Cu₃NiTe₃Se in R3m
functional: MACE-MPA-0 (machine-learned potential)
volume: 24.4 Å³/atom

ordered Hg₀.₅Mg₀.₅Se₀.₅Te₀.₅ in R3m, Cu incorporated on the Hg sublattice, 1 out of 7
functional: SevenNet-l3i5 (machine-learned potential)
substitution energy: 0.23 eV

CsAuZnSe₂ in Cmme, Al incorporated on the Zn sublattice, 25% Al-doped
functional: HSE
calculated widest gap near the Fermi level: 2.333 eV
calculated gap between filled and empty levels: 0.000 eV

Ta₆VRu in I4/mmm
functional: rev-vdW-DF2
density of states within about 0.4 eV of the Fermi level: 0.983 states/eV per atom

CaMg₂Cu₄, (100) surface slab, around 8 Å in thickness, indices relative to the ordered structure's axes, outermost Cu exchanged for Au
functional: r²SCAN
remark: doubtful
density of states within about 0.2 eV of the Fermi level: 0.316 states/eV per atom

RuTlOCl₄, 2D form
functional: optPBE-vdW
work function: 6.72 eV

Fe2NiAs in I4/mmm, (100) surface, 3.5 Å film
functional: LDA
density of states within about 0.2 eV of the Fermi level: 0.925 states/eV per atom
spin polarisation near the Fermi level: -45.48 %
largest spin moment on one atom: 2.993 μB

TiPd₂ in I4/mmm, (001) slab, 4.3 Å thin film
functional: HSE
remark: doubtful: it includes the strain energy of another functional's geometry
surface energy: 1.74 J/m2

Sc₃Mn₂PdGe₃ in Amm2
functional: MACE-MPA-0 (machine-learned potential)
remark: not the ground state
energy of formation: -0.71 eV/atom

CrPd6Sn in P4/mmm, neutral Sn vacancy, 32-atom cell, from the pure elements
functional: PET-OMat-S (machine-learned potential)
defect formation energy: 3.03 eV

Co₃Si in Cmcm, (001) slab, 10.9 Å thin film
functional: r2SCAN+rVV10
density of states within about 0.2 eV of the Fermi level: 0.519 states/eV per atom
largest spin moment on one atom: 2.009 μB

Mg₂Cd₃HgTe₆ in P3m1, Al incorporated on the Hg sublattice, 1 out of 4
functional: HSE
calculated widest gap near the Fermi level: 1.018 eV
calculated gap between filled and empty levels: 0.000 eV

LaFeSi₂ in Cmcm
functional: r²SCAN
density of states within about 0.2 eV of the Fermi level: 0.503 states/eV per atom

LaCuO₃ in Ama2
functional: r²SCAN
volume: 13.9 Å³/atom
experimental value: LaCuO3 (P4/mmm): volume 11.59 Å³/atom (diffraction)

TaWV₂S₈ in P6̄m2, N incorporated on the S sublattice (site 4 of 4), 1 out of 24
functional: SevenNet-l3i5 (machine-learned potential)
remark: doubtful: it includes the strain energy of another functional's geometry
substitution energy: 2.34 eV

Ba₂LaRuO₆ in P1̄, neutral La-on-Ba antisite, 30-atom supercell
functional: MVS
remark: not the ground state
net spin moment of the cell: 7.998 μB
largest spin moment on one atom: 2.001 μB

CsFeI4 in P21/c
functional: GGA-PBEsol
remark: not the ground state
largest spin moment on one atom: 3.548 μB

Cs₂YbBr₄ in I4/mmm
functional: HSE
hole mass (harmonic mean over directions): 2.391 m_e

CoTeBr in R3m
functional: r2SCAN+rVV10
elastic constant C44: 7.99 GPa
Poisson's ratio (Hill average): 0.262

InAlSe₃ in Cmc2₁
functional: GW (G0W0@r2SCAN)
calculated widest gap near the Fermi level: 2.046 eV
calculated gap between filled and empty levels: 2.046 eV

ZrGe3O8 in P2
functional: GGA-PBEsol
energy of formation: -2.12 eV/atom

SrIr₂CuGa₄ in R3̄m, (112̄0) slab, 8.5 Å thin film
functional: GGA-PBEsol
calculated band gap: 0.00 eV

ordered GaSi₀.₅Ge₀.₅O₃ in P31m
functional: HSE
density: 4.645 g/cm³
mean distance to the nearest neighbour: 1.766 Å
lattice constant a: 4.908 Å
lattice constant c: 5.759 Å
mean distance from Ge to its 3 nearest neighbours: 1.800 Å
mean distance from Si to its 3 nearest neighbours: 1.643 Å

MnRuFeGa in R3m, Si incorporated on the Ga sublattice, 1 out of 8
functional: r²SCAN
substitution energy: -0.87 eV